First-principles data

Ag1 In1 Se2 (R3̄m), strontium substituting for indium, site fraction 1/7 by optB88-vdW (remark: doubtful: it includes the strain energy of another functional's geometry) -> substitution energy -3.2 eV
Nb2 O5 (C2/m) by AM05 -> Poisson's ratio (Hill average) 0.332, longitudinal speed of sound in a polycrystal 5.374 km/s, transverse speed of sound in a polycrystal 2.697 km/s, elastic Debye temperature 347.4 K [measured: Nb2 O5 (P2/m): Poisson's ratio = 0.32 (polycrystal, 295 K, sonic resonance)]